Simulation summary

Ag₃NbSe₂Te₂ (space group Fmm2) by optB88-vdW (remark: doubtful: it includes the strain energy of another functional's geometry) => formation energy -0.18 eV per atom
YFeIrSi₂ (space group I4̄m2), ε_biax = +1% in the (001) plane by HSE06 hybrid DFT => volume 15.7 Å³ per atom
TaFeNi₂ (space group Amm2) by PET-OMat-S (machine-learned potential) => shear modulus (Hill average) 79.52 GPa, Young's modulus (Hill average) 210.6 GPa, Poisson's ratio (Hill average) 0.324, longitudinal speed of sound in a polycrystal 5.052 km/s, transverse speed of sound in a polycrystal 2.577 km/s, elastic Debye temperature 372.6 K
gamma-CuTi-type TiAg, -0.8% strain applied along the [110] axis by DFT (PBEsol) => density of states within about 0.2 eV of the Fermi level 0.485 states/eV per atom, energy relative to the unstrained cell 0.224 meV/atom, uniaxial stress, positive in tension -0.561 GPa
VWO₅ (space group Cm) by r2SCAN meta-GGA => net magnetic moment 0.14 μB per atom
CaP₂O₄ (space group I4/mmm) by r2SCAN meta-GGA => density 3.308 g/cm³, mean distance to the nearest neighbour 1.861 Å, lattice constant a 3.035 Å, mean distance from the P site to its 6 nearest neighbours 2.199 Å
C₆H₈N₂O₂ (space group P2₁/c), at 3 GPa by GLLB-SC => calculated band gap 3.29 eV
NbVN₂ (space group Pmm2) by SevenNet-0 (machine-learned potential) => bulk modulus 305 GPa
C₃H₇NO₂ (space group P1̄), at 2 GPa by HSE06+D3 => calculated smallest direct gap 7.700 eV
MnRhCoSi (space group F4̄3m), ε_biax = -3% in the (001) plane by HSE06 hybrid DFT => calculated band gap 0.00 eV
FeAlSn (space group I4mm), ε_biax = +1.5% in the (001) plane by DFT (PBEsol) => volume 15.4 Å³ per atom
L12 FePd3 (space group Pm-3m), at 7.5 GPa by r²SCAN+SOC => density of states within about 0.2 eV of the Fermi level 0.585 states/eV per atom, largest spin moment on one atom 3.473 μB, largest orbital moment on one atom, in size 0.058 μB [measured: FePd3 (ordered AuCu3 type, Pm-3m) at ambient pressure: ordered moment = 2.73 μB (for Fe)]
PbPo (space group F4̄3m) by r2SCAN meta-GGA (remark: doubtful: the cell is unstable against strain in DFT) => elastic constant C11 26.51 GPa, elastic constant C12 24.30 GPa, elastic constant C44 -6.99 GPa
C4H4Cl2 (space group P-1), at 3 GPa by PBEsol+D3 (remark: doubtful) => hole mass (harmonic mean over directions) 2.818 m_e
PtSSe (space group P3m1) by LAK => calculated band gap 0.36 eV
W2Pt2AlCu (space group P21/m) by LDA (VWN) => density of states within about 0.4 eV of the Fermi level 0.542 states/eV per atom
Mn₁₃Fe₃ (space group Amm2), ε_biax = -2.4% in the (100) plane by DFT (PBEsol) (remark: doubtful) => density of states within about 0.4 eV of the Fermi level 1.234 states/eV per atom, spin polarisation near the Fermi level -9.35 %, largest spin moment on one atom 1.299 μB, energy relative to the unstrained cell 13.04 meV/atom, mean in-plane stress, positive in tension -8.623 GPa
KRb₂Ag₃BiSb (space group R3m) by HSE06 hybrid DFT => formation energy -0.35 eV per atom
Ca3SO6 (space group R-3) by r2SCAN meta-GGA (remark: doubtful) => hole mass (harmonic mean over directions) 2.445 m_e
Ni₅Ag₃ (space group Fmmm), -3.6% strain applied along the [100] axis by r2SCAN meta-GGA => net magnetic moment 0.37 μB per atom
AgCd₂InS₄ (space group Cm) by DFT-LDA => volume 23.6 Å³ per atom
HfRh₄Ag₂Si (space group P4/mmm) by MACE-MPA-0 (machine-learned potential) => elastic constant C44 67.52 GPa, Poisson's ratio (Hill average) 0.383, longitudinal speed of sound in a polycrystal 4.705 km/s, transverse speed of sound in a polycrystal 2.048 km/s, elastic Debye temperature 277.6 K
Cs₂LiVI₆ (space group P3̄m1), +3% strain applied along the [0001] axis by SevenNet-0 (machine-learned potential) => volume 42.4 Å³ per atom
Pd₃PtNi₆ (space group Pm), Pm chemical order, 18% hetero-pairs by r2SCAN meta-GGA => net magnetic moment 0.63 μB per atom
Hf₆MnAsP (space group P6̄), spin-paired calculation by DFT-LDA => density of states within about 0.4 eV of the Fermi level 0.831 states/eV per atom
Fe₅Co₃NiPd (space group Cm), +1.5% strain applied along the [010] axis by v2-sregTM => net magnetic moment 2.03 μB per atom
TiPt₂Al (space group P4/mmm) by HSE06 hybrid DFT (remark: without LO-TO splitting) => highest zone-center phonon frequency 364 cm⁻¹
Ga2B2As3Sb (space group P3m1) by HSE06 hybrid DFT => lowest optical phonon at the zone centre (negative if imaginary) 42.61 cm⁻¹
Sn₂BiSbSe₅ (space group Cmc2₁) by PET-OMAD-S (machine-learned potential) => volume 28.1 Å³ per atom
ZrMn₂ Laves phase, spin-paired calculation by rev-vdW-DF2 => density of states within about 0.4 eV of the Fermi level 1.423 states/eV per atom, energy relative to the ferromagnetic start 2.99 meV per Mn atom
Mg₅HgO₆ (space group C2/m) by MACE-MPA-0 (machine-learned potential) => volume 10.5 Å³ per atom
VTaCSe₂ (space group P3m1) by mBEEF (remark: doubtful: it includes the strain energy of another functional's geometry) => formation energy -0.67 eV per atom